cuprite (Cu₂O) (under an applied pressure of 3 GPa) was studied in PBEsol, where its lattice constant a equals 4.201 Å, its density equals 6.408 g/cm³, its mean distance to the nearest neighbour equals 1.819 Å, its shortest distance from Cu to its first shell of neighbours equals 1.819 Å, its longest distance from Cu to its first shell of neighbours equals 1.819 Å and its change in volume equals -2.164 %. Experiment gives Cu2O (cubic, Pn-3m) at ambient pressure a = 4.27 Å (300 K) and a density of 6 g/cm³ (298 K).

Within r²SCAN, SnSiO₄ [Cc, no. 9] (+2.4% [010] uniaxial strain) is found to have a lattice constant a of 9.575 Å, a lattice constant b of 5.152 Å, a lattice constant c of 8.909 Å, a density of 3.487 g/cm³, a mean distance to the nearest neighbour of 1.671 Å and a shortest distance from Si to its first shell of neighbours of 1.608 Å.

Within PBEsol, TaNbTe₈ [P422, no. 89] is found to have a lattice constant a of 6.470 Å, a lattice constant c of 6.779 Å, a density of 7.577 g/cm³ and a mean distance to the nearest neighbour of 2.862 Å.

Within r²SCAN, CrFePtNi [Pmm2, no. 25] is found to have a lattice constant a of 2.706 Å, a lattice constant b of 3.617 Å, a lattice constant c of 5.263 Å, a density of 11.66 g/cm³, a mean distance to the nearest neighbour of 2.511 Å and a shortest distance from Fe to its first shell of neighbours of 2.439 Å.

Li₃SnC₂ [Imm2, no. 44] was studied in PBE, where its lattice constant a equals 4.195 Å, its lattice constant b equals 5.687 Å, its lattice constant c equals 17.34 Å, its density equals 2.626 g/cm³ and its mean distance to the nearest neighbour equals 1.932 Å.

FePd [R-3m] (-3% biaxial strain in the (10-10) plane) was studied in PBE, where its lattice constant a equals 2.775 Å, its lattice constant c equals 12.66 Å, its density equals 9.890 g/cm³, its mean distance to the nearest neighbour equals 2.631 Å, its shortest distance from Fe to its first shell of neighbours equals 2.631 Å and its longest distance from Fe to its first shell of neighbours equals 2.775 Å.

Within PBE, a sheet of NbMoTe4 is found to have a lattice constant a of 3.359 Å, a lattice constant b of 6.571 Å, a mean distance to the nearest neighbour of 2.782 Å, a height between the outermost atoms of 4.265 Å, a shortest distance from Mo to its first shell of neighbours of 2.729 Å and a longest distance from Mo to its first shell of neighbours of 2.934 Å.

InGaSb₂ [P3m1, no. 156] was studied in PBEsol, where its lattice constant a equals 4.453 Å, its lattice constant c equals 7.349 Å, its density equals 5.632 g/cm³, its mean distance to the nearest neighbour equals 2.697 Å, its shortest distance from In to its first shell of neighbours equals 2.776 Å and its longest distance from In to its first shell of neighbours equals 2.822 Å.

PtPdNi₂Si₄ [Pm, no. 6] was studied in PBEsol, where its lattice constant a equals 5.336 Å, its lattice constant b equals 3.430 Å, its lattice constant c equals 11.62 Å, its density equals 8.297 g/cm³, its mean distance to the nearest neighbour equals 2.331 Å and its β of the conventional cell equals 90.27 °.

Within PBE, Ru6GeSi [P4/mmm] is found to have a lattice constant a of 3.834 Å, a lattice constant c of 7.515 Å, a density of 10.63 g/cm³ and a mean distance to the nearest neighbour of 2.665 Å.

Within PBEsol, BaSnGe₃O₉ [P6̄c2, no. 188] (under an applied pressure of 16 GPa) is found to have a lattice constant a of 6.601 Å, a lattice constant c of 10.05 Å, a density of 5.410 g/cm³, a mean distance to the nearest neighbour of 1.795 Å, a shortest distance from Ba to its first shell of neighbours of 2.596 Å and a longest distance from Ba to its first shell of neighbours of 2.596 Å. As measured, BaSnGe3O9 (P-6c2) at ambient pressure has a = 6.894, c = 10.233 Å (diffraction).

TaNbS₅ [Amm2, no. 38] was studied in PBEsol, where its lattice constant a equals 4.726 Å, its lattice constant b equals 4.858 Å, its lattice constant c equals 14.52 Å, its density equals 4.324 g/cm³ and its mean distance to the nearest neighbour equals 2.372 Å.

β-WSi₂ was studied in PBE, where its lattice constant a equals 4.612 Å, its lattice constant c equals 6.645 Å, its density equals 9.768 g/cm³, its mean distance to the nearest neighbour equals 2.578 Å, its shortest distance from W to its first shell of neighbours equals 2.591 Å and its longest distance from W to its first shell of neighbours equals 2.687 Å. When it is measured, a = 4.61, c = 6.415 Å (hexagonal C40) and the density is 10.12 g/cm³ (CrSi2 type (C40), X-ray density).

Within PBE, Fe₂PtNi [Cmmm, no. 65] is found to have a lattice constant a of 5.202 Å, a lattice constant b of 7.417 Å, a lattice constant c of 2.647 Å, a density of 11.88 g/cm³, a mean distance to the nearest neighbour of 2.601 Å and a shortest distance from Ni to its first shell of neighbours of 2.601 Å.

Within PBE, InAlP₂ [P4̄m2, no. 115] is found to have a lattice constant a of 4.043 Å, a lattice constant c of 5.727 Å, a density of 3.614 g/cm³, a mean distance to the nearest neighbour of 2.442 Å, a shortest distance from P to its first shell of neighbours of 2.405 Å and a longest distance from P to its first shell of neighbours of 2.554 Å.

tetragonal PbTiO3 [P4mm] (+1.6% biaxial strain in the (110) plane) was studied in PBEsol, where its lattice constant a equals 3.877 Å, its density equals 7.740 g/cm³, its mean distance to the nearest neighbour equals 1.991 Å, its shortest distance from O to its first shell of neighbours equals 1.753 Å, its longest distance from O to its first shell of neighbours equals 1.980 Å and its strain normal to the (110) plane equals -0.798 %. In the lab, unstrained PbTiO3 (P4mm) shows a density of 7.9 g/cm³ (single crystal). In the lab, unstrained PbTiO3 (tetragonal perovskite, P4mm) shows a = 3.902, c = 4.156 Å (single crystal, 298 K, neutron diffraction).

LuTiO₃Cl [C2/m, no. 12] (-0.8% (010) biaxial strain) was studied in PBE, where its lattice constant a equals 9.848 Å, its lattice constant b equals 3.861 Å, its lattice constant c equals 9.543 Å, its density equals 5.831 g/cm³, its mean distance to the nearest neighbour equals 2.070 Å and its shortest distance from Lu to its first shell of neighbours equals 2.133 Å.

AlBN₂ [P3̄m1, no. 164] (under an applied pressure of 1.5 GPa) was studied in PBE+D3(BJ), where its lattice constant a equals 2.862 Å, its lattice constant c equals 13.09 Å, its density equals 2.354 g/cm³, its mean distance to the nearest neighbour equals 1.653 Å, its shortest distance from Al to its first shell of neighbours equals 1.653 Å and its longest distance from Al to its first shell of neighbours equals 1.653 Å.

Zr₄V₄W₃Re [C2/m, no. 12] (-1% [100] uniaxial strain) was studied in PBE, where its lattice constant a equals 9.092 Å, its lattice constant b equals 5.326 Å, its lattice constant c equals 9.140 Å, its density equals 10.37 g/cm³, its mean distance to the nearest neighbour equals 2.781 Å and its shortest distance from Re to its first shell of neighbours equals 2.629 Å.

TiVI₆ [P3̄1m, no. 162] (+0.5% [0001] uniaxial strain) was studied in PBE+D3(BJ), where its lattice constant a equals 6.961 Å, its lattice constant c equals 6.504 Å, its density equals 5.233 g/cm³, its mean distance to the nearest neighbour equals 2.756 Å, its shortest distance from I to its first shell of neighbours equals 2.756 Å and its longest distance from I to its first shell of neighbours equals 2.757 Å.

Within PBE, MgZrTa2O8 [Cm] (+3% biaxial strain in the (001) plane) is found to have a lattice constant a of 16.39 Å, a lattice constant b of 3.851 Å, a lattice constant c of 5.166 Å, a density of 6.170 g/cm³, a mean distance to the nearest neighbour of 1.963 Å and a shortest distance from Mg to its first shell of neighbours of 2.069 Å.

Co4InTl [P-6m2] (at 4 GPa) was studied in LDA, where its lattice constant a equals 4.246 Å, its lattice constant c equals 4.995 Å, its density equals 11.82 g/cm³, its mean distance to the nearest neighbour equals 2.447 Å, its shortest distance from Co to its first shell of neighbours equals 2.440 Å and its longest distance from Co to its first shell of neighbours equals 2.764 Å.

Within rev-vdW-DF2, W₃O₅Se₄ [Amm2, no. 38] is found to have a lattice constant a of 3.761 Å, a lattice constant b of 7.578 Å, a lattice constant c of 18.84 Å, a density of 5.861 g/cm³, a mean distance to the nearest neighbour of 2.030 Å and a shortest distance from W to its first shell of neighbours of 1.741 Å.

Mn6GaSn [P-6m2] (+0.8% uniaxial strain along [0001]) was studied in PBEsol, where its lattice constant a equals 5.225 Å, its lattice constant c equals 4.201 Å, its density equals 8.661 g/cm³, its mean distance to the nearest neighbour equals 2.479 Å, its shortest distance from Ga to its first shell of neighbours equals 2.615 Å and its longest distance from Ga to its first shell of neighbours equals 2.617 Å.

CuInF4 [C2/m] (-2.4% biaxial strain in the (001) plane) was studied in PBEsol, where its lattice constant a equals 6.742 Å, its lattice constant c equals 3.392 Å, its density equals 5.176 g/cm³, its mean distance to the nearest neighbour equals 2.063 Å, its shortest distance from In to its first shell of neighbours equals 2.067 Å and its longest distance from In to its first shell of neighbours equals 2.159 Å.

Eu₂SiS₄ [P2₁/m, no. 11] was studied in PBE+U, where its lattice constant a equals 6.612 Å, its lattice constant b equals 6.654 Å, its lattice constant c equals 8.221 Å and its β of the conventional cell equals 108.1 °. Experimentally, it has a = 6.524, b = 6.591, c = 8.205 Å (100 K, diffraction, on the paper's own axes).

Within PBE, BaCaTi₂O₆ [P4mm, no. 99] (-3% (001) biaxial strain) is found to have a lattice constant a of 3.774 Å, a lattice constant c of 9.454 Å, a density of 4.551 g/cm³, a mean distance to the nearest neighbour of 2.000 Å, a shortest distance from Ba to its first shell of neighbours of 2.695 Å and a longest distance from Ba to its first shell of neighbours of 2.806 Å.

TiVO₄ [P4̄2₁m, no. 113] (+1% (001) biaxial strain) was studied in PBEsol, where its lattice constant a equals 4.607 Å, its lattice constant c equals 5.732 Å, its density equals 4.445 g/cm³, its mean distance to the nearest neighbour equals 1.898 Å, its shortest distance from O to its first shell of neighbours equals 1.874 Å and its longest distance from O to its first shell of neighbours equals 1.985 Å.

Within PBE, Ga₂AlN₂P [P3m1, no. 156] is found to have a lattice constant a of 3.399 Å, a lattice constant c of 16.90 Å, a density of 4.427 g/cm³, a mean distance to the nearest neighbour of 2.023 Å, a shortest distance from Al to its first shell of neighbours of 1.905 Å and a longest distance from Al to its first shell of neighbours of 2.021 Å.

InGaAl₂O₆ [R3, no. 146] (+1% (0001) biaxial strain) was studied in PBE, where its lattice constant a equals 5.120 Å, its lattice constant c equals 13.41 Å, its density equals 5.474 g/cm³, its mean distance to the nearest neighbour equals 1.937 Å, its shortest distance from Al to its first shell of neighbours equals 1.899 Å and its longest distance from Al to its first shell of neighbours equals 2.023 Å.

Within PBEsol, Nb₃ZrCN₃ [Pm, no. 6] is found to have a lattice constant a of 5.257 Å, a lattice constant b of 3.030 Å, a lattice constant c of 5.460 Å, a density of 8.095 g/cm³, a mean distance to the nearest neighbour of 2.195 Å and a β of the conventional cell of 90.39 °.

InCuO [Cmme] was studied in PBEsol, where its lattice constant a equals 5.923 Å, its lattice constant b equals 8.447 Å, its lattice constant c equals 4.111 Å, its density equals 6.277 g/cm³ and its mean distance to the nearest neighbour equals 1.988 Å.